[PBEsol] rhombohedral BaO3Ti, biaxial ε∥ = +2.4%, (0001) plane (remark: without LO-TO splitting): highest zone-center phonon frequency = 511 cm⁻¹ [observed: unstrained BaO3Ti (R3m): highest zone-centre phonon 522 cm⁻¹ (single crystal, Raman scattering)]
[PBEsol] triclinic Al3In2P4Sb (P1): mean electronic relative permittivity = 10.30, long-wavelength refractive index (mean over directions) = 3.210
[PET-OMat-S+D3(BJ) (machine-learned potential)] hexagonal BeO (P63/m), under 3 GPa pressure: mean lattice thermal conductivity at 300 K = 99.12 W/(m K), lattice thermal conductivity across the c axis at 300 K = 64.71 W/(m K), lattice thermal conductivity along the c axis at 300 K = 167.9 W/(m K), mean lattice thermal conductivity at 300 K with a single isotope of each element = 99.47 W/(m K) [observed: BeO (P63mc) at ambient pressure: thermal conductivity 260 W/(m K) (ceramic, 293 K); BeO (beryllia, P63mc) at ambient pressure: thermal conductivity 260 W/(m K) (298 K); BeO (bromellite, P63mc) at ambient pressure: thermal conductivity 370 W/(m K) (in the basal plane)]
[r2SCAN] rhombohedral CGa3 (R-3m): volume = 14.2 Å³ per atom
[HISS] hexagonal BFe6GeSi (P-6): density of states within about 0.4 eV of the Fermi level = 0.202 states/eV per atom, spin polarisation near the Fermi level = 6.78 %, largest spin moment on one atom = 2.833 μB, energy of mixing from Fe6BGe2 and Fe6BSi2 in the P-62m structure = 1.204 meV/atom
[HISS] tetragonal AgGaTiZn (P4mm): calculated band gap = 0.00 eV
[PBEsol] orthorhombic O6PdPt2Sr (Cmmm), biaxial ε∥ = +1.5%, (100) plane (remark: without LO-TO splitting): highest zone-center phonon frequency = 659 cm⁻¹
[r2SCAN+D3(BJ)] alpha-SnO (P4/nmm), -3% uniaxial strain along [110] (remark: without LO-TO splitting): highest zone-center phonon frequency = 533 cm⁻¹
[LDA (VWN)] PdCuAsSe (P4/nmm): density of states within about 0.2 eV of the Fermi level = 0.346 states/eV per atom
[HSE06] monoclinic AlCdCuS3 (Cm), biaxial ε∥ = -1%, (001) plane (remark: without LO-TO splitting): highest zone-center phonon frequency = 476 cm⁻¹
[MEAM (force field)] TiPd2 (I4/mmm), -2% uniaxial strain along [001]: volume = 15.1 Å³ per atom
[r2SCAN] orthorhombic Fe2Re2ScTi (Imm2) (remark: doubtful): net magnetic moment = 0.70 μB per atom
[r2SCAN] triclinic Al2Be2N3P3Si2 (P1): formation energy = -0.70 eV per atom
[r2SCAN] orthorhombic Pd2W (Immm), biaxial ε∥ = +2%, (001) plane (remark: without LO-TO splitting): highest zone-center phonon frequency = 225 cm⁻¹
[HSE06] hexagonal Ru3V (P63/mmc): calculated band gap = 0.00 eV
[HSE06] SrCu2O3 (Pmmn), -1.5% uniaxial strain along [001]: volume = 13.1 Å³ per atom
[PET-OMat-S (machine-learned potential)] tetragonal Ca2LaRuSr (P4/mmm): shear modulus (Hill average) = 16.57 GPa, Young's modulus (Hill average) = 41.56 GPa, elastic constant C11 = 48.03 GPa, elastic constant C12 = 8.07 GPa, elastic constant C13 = 17.25 GPa, elastic constant C33 = 86.17 GPa
[PBEsol] orthorhombic Ge3SiTiW (Amm2): density of states within about 0.2 eV of the Fermi level = 0.386 states/eV per atom, shear modulus (Hill average) = 130.5 GPa, Young's modulus (Hill average) = 309.8 GPa, Drude plasma energy (mean over directions) = 4.915 eV, resistivity times mean free path, ρλ (mean over directions) = 13.37 10⁻¹⁶ Ω m², Poisson's ratio (Hill average) = 0.187
[PBEsol] tetragonal HfPt2Zn (P4/mmm) (remark: without LO-TO splitting): highest zone-center phonon frequency = 188 cm⁻¹
[HSE06] tetragonal Cr4Ru (I4/m), biaxial ε∥ = -1%, (001) plane: volume = 11.5 Å³ per atom
[PBEsol] tetragonal GeHg2Te4 (I-4): elastic constant C44 = 18.74 GPa, Poisson's ratio (Hill average) = 0.286, longitudinal speed of sound in a polycrystal = 2.688 km/s, transverse speed of sound in a polycrystal = 1.472 km/s, elastic Debye temperature = 154.2 K
[WC] cubic AuPdSnZr (F-43m), lattice fixed to that of ZrPdCuSn: density of states within about 0.2 eV of the Fermi level = 0.359 states/eV per atom
[r2SCAN] trigonal La3S6Y (P3m1), biaxial ε∥ = -0.5%, (11-20) plane: energy relative to the unstrained cell = 0.255 meV/atom, mean in-plane stress, positive in tension = -0.317 GPa
[LDA] rhombohedral Mo2N3V (R32): volume = 9.3 Å³ per atom
[vdW-DF2] Ge2RuNbO6 (R3): density of states within about 0.2 eV of the Fermi level = 0.391 states/eV per atom, spin polarisation near the Fermi level = -85.55 %, largest spin moment on one atom = 0.723 μB
[OFR2] orthorhombic Ru3Sc2Sn (Cmmm): density of states within about 0.2 eV of the Fermi level = 0.693 states/eV per atom
[PBEsol] Rb2HgSe (Fm-3m): hole mass (harmonic mean over directions) = 0.696 m_e, shear modulus (Hill average) = 10.05 GPa, Young's modulus (Hill average) = 25.44 GPa, elastic constant C11 = 26.81 GPa, elastic constant C12 = 13.64 GPa
[PBEsol] orthorhombic Ag2GaInSr (Imm2): density of states within about 0.2 eV of the Fermi level = 0.506 states/eV per atom, shear modulus (Hill average) = 18.24 GPa, Young's modulus (Hill average) = 49.65 GPa, Drude plasma energy (mean over directions) = 5.290 eV, resistivity times mean free path, ρλ (mean over directions) = 13.62 10⁻¹⁶ Ω m², Poisson's ratio (Hill average) = 0.361
[LDA] Ga2Te5 (I4/m), +2.4% shear strain between [001] and [110]: energy relative to the unstrained cell = 1.005 meV/atom, shear stress = 0.450 GPa
[HSE06] CsCo2P2 (I4/mmm), +0.8% uniaxial strain along [001] (remark: without LO-TO splitting): highest zone-center phonon frequency = 414 cm⁻¹
[r2SCAN] WCuPtNi (I-4m2): formation energy = 0.00 eV per atom
[LDA] monoclinic C2FeN2S2 (C2/m) (remark: not the ground state): density of states within about 0.2 eV of the Fermi level = 0.634 states/eV per atom, spin polarisation near the Fermi level = -75.69 %, largest spin moment on one atom = 3.339 μB [observed: ordered moment 4.95 μB (for Fe, 10 K, neutron powder diffraction)]